DFT results

Task: estimate the PBEsol result for B2 MgAg (Pm-3m) (+4.5% biaxial strain in the (001) plane) (remark: doubtful: the k-mesh, or the interpolation on it, may be too coarse).
Answer: volume 18.4 A^3/atom
In the lab, unstrained MgAg (Pm-3m) shows a volume of 18.00 Å³/atom (diffraction).

Task: estimate the PBEsol result for WMoCSi (P3m1, No. 156).
Answer: volume 12.3 A^3/atom